r²SCAN+D4 run on celestine (SrSO4) in Pnma, no. 62 finished: atomic volume = 12.7 Å3/atom [measured: volume = 12.83 Å³/atom (diffraction)]